crystal; space group; system; theory; remark; result; measured
monoclinic BaBiO3; C2/m; +2% biaxial strain in the (001) plane; HSE12s; -; "computed smallest direct gap 2.283 eV; energy relative to the unstrained cell 7.757 meV/atom; mean in-plane stress, positive in tension 3.773 GPa"; -
orthorhombic Cs2Sn2Cl5I; Amm2; (001)-plane biaxial strain: +2%; M06-2X; -; computed smallest direct gap 4.356 eV; -
tetragonal InAl2P2As; I-4m2; lattice fixed to that of GaAl2P2As; HSE06; -; computed smallest direct gap 2.421 eV; -
Na2YBiTe3Se; Pm; +1% biaxial strain in the (010) plane; HSE06; -; computed smallest direct gap 2.235 eV; -
Sr2Ta2O7; Cmcm; at 5 GPa; PBEsol; -; computed smallest direct gap 2.931 eV; Sr2Ta2O7 (Cmcm) at ambient pressure: band gap 4.6 eV
triclinic Ca4SnN4; P-1; -; BLYP+U; -; computed smallest direct gap 1.397 eV; -
CsLuSeTe; R3m; -; HSE06; -; computed smallest direct gap 2.448 eV; -
tetragonal La2Pd2O5; P42/m; -; WC; -; computed smallest direct gap 1.203 eV; -
trigonal Al3PAs2; P3m1; under 6 GPa pressure; HSE06; -; computed smallest direct gap 3.300 eV; -
β-SeO2; Pmc21; -; GW (G0W0 from r2SCAN); -; computed smallest direct gap 5.977 eV; -
In2Hf2O7; C2/m; -; HSE06; -; computed smallest direct gap 4.286 eV; -
rhombohedral CsO3Br; R3m; -; HSEsol; -; computed smallest direct gap 5.789 eV; -
Ca3Mg2Cu2As4; P-3m1; -; r²SCAN; -; computed smallest direct gap 1.069 eV; -
rhombohedral AgCNS; R3m; uniaxial [1-100] strain of +1%; HSE06; -; computed smallest direct gap 3.786 eV; -
monoclinic Ag2VPO6; C2/m; under 8 GPa pressure; r²SCAN; -; computed smallest direct gap 1.968 eV; -
trigonal RaSrPd2O6; P3m1; -; PBEsol0; -; computed smallest direct gap 4.340 eV; -
trigonal GeZr2S3Se3; P3m1; (10-10)-plane biaxial strain: -1.5%; HISS; -; computed smallest direct gap 1.629 eV; -
BaCaF4; Cmcm; -; r2SCAN+D3(BJ); -; computed smallest direct gap 6.730 eV; -
HfSi2O6; Cm; -; PBEsol; -; computed smallest direct gap 2.807 eV; -
tetragonal MgCdZn2O4; I-42m; -; DD-RSH-CAM; -; computed smallest direct gap 3.831 eV; -
BeAg2SnTe4; I-42m; +2.25% shear strain between [100] and [001]; HSE06; doubtful; computed smallest direct gap 0.361 eV; -
monoclinic HfSnGe2O8; C2/m; -; HSE06; -; computed smallest direct gap 3.728 eV; -
rhombohedral SnGeSeTe; R3m; (0001)-plane biaxial strain: -1.5%; HISS; -; computed smallest direct gap 0.834 eV; -
tetragonal Li2LaAlO4; I-42m; (110)-plane biaxial strain: +2.4%; PBE0; -; computed smallest direct gap 7.295 eV; -
rhombohedral CdZn3S3Se; R3m; +4.5% shear, axes [0001] and [11-20]; r²SCAN; -; computed smallest direct gap 1.741 eV; -
trigonal SrCoO6Br; P312; -; HSE06; -; computed smallest direct gap 3.675 eV; -
MgZn4Se2Te3; I-4m2; -; HSE06; -; computed smallest direct gap 2.087 eV; -
tetragonal RbMg4As3; P4/mmm; -; HSE03; -; computed smallest direct gap 1.789 eV; -
trigonal Zr2PtS6; P-3m1; uniaxial [1-100] strain of +2%; LAK; -; computed smallest direct gap 1.638 eV; -
tetragonal SrMg2Bi2; I4/mmm; (001)-plane biaxial strain: +2%; HSE06; doubtful: the gap is so narrow that the bands may be crossed or inverted; computed smallest direct gap 0.313 eV; -
Cd4SnS5; Imm2; -; r²SCAN; -; computed smallest direct gap 1.683 eV; -
GaAlO3; R3m; at 1.5 GPa; M06-2X; -; computed smallest direct gap 8.101 eV; GaAlO3 (alloy, R-3c): band gap 6.45 eV (film, XPS energy-loss onset)